DFT results

crystal; space group; theory; result; measured
K3BeF5; I4/mcm; DFT-HSE06; calculated smallest direct band-gap energy E_g,dir 8.78 eV; -
WBa3O5Cl2; Imm2; r²SCAN+rVV10; calculated smallest direct band-gap energy E_g,dir 3.85 eV; -
Ga2MgGe2O8; P2_1; DFT-r2SCAN; calculated smallest direct band-gap energy E_g,dir 3.74 eV; -
CaHSI; Ima2; r²SCAN+rVV10; calculated smallest direct band-gap energy E_g,dir 4.11 eV; -
CaSnI4; Pmm2; HSE06+D3; "calculated smallest direct band-gap energy E_g,dir 1.92 eV; calculated SOC-corrected band gap 1.64 eV; crystal density 4.70 g cm⁻³; energy relative to competing phases 61 meV/atom"; -
MgSb2O6; P-31m; DFT-PBE; calculated smallest direct band-gap energy E_g,dir 2.23 eV; MgSb2O6 (P42/mnm): band gap = 4.05 eV (powder, UV-vis diffuse reflectance)
Nb2NF7; C2/m; DFT-HSE06; calculated smallest direct band-gap energy E_g,dir 4.41 eV; -
RhGaO3; R3c; DFT-HSE06; calculated smallest direct band-gap energy E_g,dir 3.32 eV; -
Ba3BO7P; P6_3mc; DFT-HSE06; calculated smallest direct band-gap energy E_g,dir 5.00 eV; -
ZnHgGeSe4; I-4; r²SCAN+rVV10; calculated smallest direct band-gap energy E_g,dir 1.48 eV; -
CeLi2S3; Cmmm; DFT-HSE06; calculated smallest direct band-gap energy E_g,dir 2.11 eV; -
Pb2SeBr2; Pnma; DFT-HSE06; calculated smallest direct band-gap energy E_g,dir 2.29 eV; -
LuPb2SbO6; C2/m; DFT-r2SCAN; calculated smallest direct band-gap energy E_g,dir 2.92 eV; -
YNaCl4; P-1; DFT-HSE06; calculated smallest direct band-gap energy E_g,dir 5.87 eV; -
K2GaAlTe4; I-42m; r²SCAN+rVV10; calculated smallest direct band-gap energy E_g,dir 2.05 eV; -
PbZnS2; Pnma; DFT-HSE06; "calculated smallest direct band-gap energy E_g,dir 2.62 eV; calculated SOC-corrected band gap 2.37 eV"; -
SnCa4Te5; I4/m; DFT-r2SCAN; calculated smallest direct band-gap energy E_g,dir 1.54 eV; -
CaCl2; R-3m; r²SCAN+rVV10; calculated smallest direct band-gap energy E_g,dir 6.17 eV; CaCl2 (Pnnm): band gap = 10.5 eV (single crystal, XPS and quantum yield)
Be2LiF5; C222_1; r²SCAN+rVV10; calculated smallest direct band-gap energy E_g,dir 9.06 eV; -
ScCO3(OH); P-1; r²SCAN+D4; calculated smallest direct band-gap energy E_g,dir 4.29 eV; -
Mg2CaSb2; P-3m1; DFT-HSE06; calculated smallest direct band-gap energy E_g,dir 2.00 eV; -
Rb2LiYBr6; I4/m; DFT-HSE06; calculated smallest direct band-gap energy E_g,dir 5.49 eV; -
ZrCl4; Fdd2; r²SCAN+rVV10; calculated smallest direct band-gap energy E_g,dir 3.55 eV; -
BeTe; F-43m; DFT-HSE06; "calculated smallest direct band-gap energy E_g,dir 4.49 eV; calculated SOC-corrected band gap 2.38 eV"; smallest direct gap = 4.1 eV (zinc blende, 300 K, optical reflection), band gap = 2.8 eV
Cs2O; P-31m; DFT-HSE06; calculated smallest direct band-gap energy E_g,dir 1.74 eV; Cs2O (R-3m): smallest direct gap = 2.2 eV (powder, 4.2 K, optical absorption)
Sn3SF4; R3; DFT-HSE06; calculated smallest direct band-gap energy E_g,dir 2.82 eV; -
KH4ClF4; C2; r²SCAN+rVV10; calculated smallest direct band-gap energy E_g,dir 6.59 eV; -
Mg3TeF4; P-4m2; DFT-HSE06; "calculated smallest direct band-gap energy E_g,dir 2.72 eV; calculated SOC-corrected band gap 2.38 eV"; -
monoclinic WY2O6; -; DFT-HSE06; "calculated smallest direct band-gap energy E_g,dir 4.96 eV; calculated SOC-corrected band gap 4.89 eV; crystal density 6.82 g cm⁻³; energy relative to competing phases -25 meV/atom"; WY2O6 (P21/m): density = 6630 kg/m³, or 6.63 g/cm³
Ba3Ga3NbSi2O14; P321; DFT-HSE06; calculated smallest direct band-gap energy E_g,dir 5.31 eV; -
KAgO; Ibam; DFT-HSE06; calculated smallest direct band-gap energy E_g,dir 2.68 eV; -
Na2TaNbO6; R3; DFT-HSE06; calculated smallest direct band-gap energy E_g,dir 4.27 eV; -